* Cu5Li3 (P3m1, trigonal): rSCAN density of states within about 0.2 eV of the Fermi level 0.316 states/eV per atom
* HfCl4 (hafnium tetrachloride) (P2/c, monoclinic): optB88-vdW electron effective mass 2.58 m_e
* SnNaP (P63mc, hexagonal): r2SCAN+D3(BJ) elastic constant C33 48.70 GPa, elastic constant C44 16.70 GPa, Poisson's ratio (Hill average) 0.232, longitudinal speed of sound in a polycrystal 4.223 km/s, transverse speed of sound in a polycrystal 2.494 km/s, elastic Debye temperature 281.7 K
* Cu5Pt (P-3m1, trigonal), at the lattice parameters of NiCu5: DFT (PBEsol) density of states within about 0.2 eV of the Fermi level 0.305 states/eV per atom
* TiSiO4 (titanium orthosilicate) (C2, monoclinic), +1% equibiaxial strain in (001): DFT (PBE) (remark: doubtful) electron effective mass 6.83 m_e
* InGa2AlAs4 (Cm), +1.5% uniaxial strain along [001]: PET-OMat-S (machine-learned potential) volume 25.3 Å³/atom
* In3As2Sb (P3m1, trigonal), +0.75% strain applied along the [11-20] axis: DFT (PBEsol) lattice constant a 4.407 Å, lattice constant c 10.80 Å, density 5.603 g/cm³, mean distance to the nearest neighbour 2.665 Å, shortest distance from Sb to its first shell of neighbours 2.764 Å, longest distance from Sb to its first shell of neighbours 2.820 Å
* Na2HCl (R-3m), +1% biaxial strain in the (10-10) plane, other dimensions held: PET-OMat-S+D3(BJ) (machine-learned potential) (remark: without LO-TO splitting) highest zone-center phonon 676 cm-1
* Sr2HfTiO6 (P4/mmm), +2% biaxial strain in the (001) plane, other dimensions held: DFT (PBEsol) mean distance to the nearest neighbour 2.166 Å, shortest distance from O to its first shell of neighbours 1.983 Å, longest distance from O to its first shell of neighbours 2.085 Å
* Sr3BaF8 (C2/m, monoclinic): HSE06@PBE calculated band gap 8.93 eV
* Al2GaSb2As (P3m1, trigonal): PET-OMat-S (machine-learned potential) bulk modulus 50 GPa
* Ti2ScKO6 (Amm2, orthorhombic): DFT (PBE) volume 12.3 Å³/atom
* SnTaSr2O6 (P4/mmm, tetragonal): AM05 (remark: doubtful: it includes the strain energy of another functional's geometry) formation energy -2.45 eV/atom
* WHfCN (P3m1, trigonal): DFT (PBE) calculated band gap 0.00 eV
* CdZn3O4 (Cm): DFT (PBE) volume 13.5 Å³/atom
* L12 Pd3Sn (Pm-3m): DFT (PBE) lowest optical phonon at the zone centre (negative if imaginary) 101.9 cm⁻¹
* Mo2S3Te, two-dimensional structure, in-plane ε_xx = ε_yy = -1.5%: Stillinger-Weber (force field) energy relative to the unstrained cell 5.120 meV/atom, mean in-plane stress, positive in tension -1.883 N/m
* tetragonal potassium hexachlorostannate(IV), +1.2% equibiaxial strain in (001): PET-OMAD-S (machine-learned potential) volume 27.9 Å³/atom [expt.: unstrained K2SnCl6 (P4/mnc): volume = 27.61 Å³/atom (diffraction)]
* YSc6InN8 (Pmm2), -0.75% biaxial strain in the (001) plane: MACE-MPA-0 (machine-learned potential) volume 12.0 Å³/atom
* BiSb3Se3Te3 (R3m, rhombohedral), -1.6% strain applied along the [100] axis: PBE+D3(BJ) lattice constant a 4.132 Å, lattice constant c 58.47 Å, density 6.807 g/cm³, mean distance to the nearest neighbour 2.934 Å, shortest distance from Se to its first shell of neighbours 2.800 Å, longest distance from Se to its first shell of neighbours 3.071 Å
* AlIn3N4 (C2/m, monoclinic), +2% strain applied along the [010] axis: DFT (PBE) volume 12.1 Å³/atom
* MgTm (Pm-3m, cubic): PET-OMat-S (machine-learned potential) volume 26.3 Å³/atom [expt.: volume = 26.35 Å³/atom (diffraction)]
* ZrTiO4 (zirconium titanate) (Cmmm, orthorhombic), +1.6% equibiaxial strain in (100): rigid-ion Morse (force field) energy relative to the unstrained cell 8.466 meV/atom, mean in-plane stress, positive in tension 7.102 GPa
* MoOsSe2Te2 (P2/m): MACE-MPA-0 (machine-learned potential) volume 21.9 Å³/atom